DFT results

At the r²SCAN level, Ge7 Si2 Sn3 in Cm (ε_biax = -2% in the (010) plane) shows a volume of 24.4 Å³/atom.

According to MS-B86bl, Ba2 Bi1 Fe1 O6 in Fm-3m (remark: not the ground state) has a volume of 14.6 Å³/atom.

According to SevenNet-0 (machine-learned potential), Be1 Cu3 S4 in P-43m has a volume of 17.0 Å³/atom.

When unstrained Li3TaO4 (C2/c) is measured, the volume is 9.39 Å³/atom (diffraction). At the r²SCAN level, beta-lithium orthotantalate (ε_[001] = +2%, uniaxial) shows a volume of 9.4 Å³/atom.